La₂FeAl₃ (space group #166) | PET-OMat-S (machine-learned potential) | bulk elastic modulus 71 GPa
NiCu₃ (space group #221) | EAM (force field) | bulk elastic modulus 133 GPa
TaNbCN (space group #156) | PET-MAD-S 1.6 (machine-learned potential) | bulk elastic modulus 268 GPa
cubic KMnF₃ | DFT (PBE) | bulk elastic modulus 62 GPa [experiment: bulk modulus = 64.9 GPa (adiabatic)]
1T-HfS₂ | vdW-DF-cx | bulk elastic modulus 39 GPa [experiment: bulk modulus = 31.9 GPa]
Fe (space group #225) | DFT (PBE) (remark: doubtful) | bulk elastic modulus 286 GPa [experiment: Fe (α, Im-3m): bulk modulus = 168 GPa (300 K)]
ZrRu3C (space group Pm-3m) | optB86b-vdW | bulk elastic modulus 275 GPa
NbTa3O8 (space group P4/mmm) | MACE-MPA-0 (machine-learned potential) | bulk elastic modulus 301 GPa
PdRuGeSi (space group Pmn21) | PET-OMat-S (machine-learned potential) | bulk elastic modulus 168 GPa
Ta₃SnSe₆ (space group #193) | MACE-MPA-0 (machine-learned potential) | bulk elastic modulus 58 GPa
YSb (space group #194) | r2SCAN meta-GGA | bulk elastic modulus 63 GPa [experiment: YSb (Fm-3m): bulk modulus = 58 GPa]
hexagonal close-packed Zn | r2SCAN meta-GGA | bulk elastic modulus 89 GPa [experiment: bulk modulus = 57 GPa (298 K)]
rock-salt ZrN (space group Fm-3m) | CHGNet 0.3.0 (machine-learned potential) | bulk elastic modulus 220 GPa [experiment: bulk modulus = 248 GPa]
Mg₆AuSb (space group #38) | PET-OMat-S (machine-learned potential) | bulk elastic modulus 41 GPa
MgGeN2 (space group P3m1) | DFT (PBEsol) | bulk elastic modulus 139 GPa
KBiZr₂O₆ (space group #123) | CHGNet 0.3.0 (machine-learned potential) | bulk elastic modulus 153 GPa
Li₂O (space group #225) | DFT (PBE) | bulk elastic modulus 81 GPa [experiment: bulk modulus = 89 GPa (room temperature or extrapolated to static limit)]
body-centered cubic Mo | r2SCAN meta-GGA | bulk elastic modulus 275 GPa [experiment: bulk modulus = 266 GPa (isothermal, piston-cylinder compression)]
Zr₂MoHfSi₄ (space group #6) | PET-OMat-S (machine-learned potential) | bulk elastic modulus 154 GPa
GaAs (space group #194) | DFT (PBE) | bulk elastic modulus 71 GPa [experiment: GaAs (cubic, F-43m): bulk modulus = 75 GPa]
Cr3Si (space group Fm-3m) | SevenNet-l3i5 (machine-learned potential) | bulk elastic modulus 220 GPa
ScInO₃ (space group #161) | DFT (PBEsol) | bulk elastic modulus 175 GPa
PtAl₂ (space group #139) | DFT (PBE) | bulk elastic modulus 146 GPa
ZrHfC2 (space group P4/mmm) | DFT (PBEsol) | bulk elastic modulus 243 GPa
rock-salt InTe | MACE-MPA-0 (machine-learned potential) | bulk elastic modulus 36 GPa [experiment: bulk modulus = 69.7 GPa (6-coordinate)]
PbSiGe2 (space group P-4m2) | PET-OMAD-S (machine-learned potential) | bulk elastic modulus 54 GPa
cubic CsCdCl3 (space group Pm-3m) | PET-OMat-S (machine-learned potential) | bulk elastic modulus 29 GPa
ordered ZnS₀.₆₂₅Se₀.₃₇₅ (space group #156) | Stillinger-Weber (force field) | bulk elastic modulus 84 GPa
Zn2GaAl3O8 (space group Cm) | MACE-MPA-0 (machine-learned potential) | bulk elastic modulus 181 GPa
Ir₃Cu₅ (space group #35) | PET-OMat-S (machine-learned potential) | bulk elastic modulus 198 GPa
CoAlNi (space group #156) | SevenNet-0 (machine-learned potential) | bulk elastic modulus 162 GPa
SnSi5C6 (space group P3m1) | PET-OMat-S (machine-learned potential) | bulk elastic modulus 183 GPa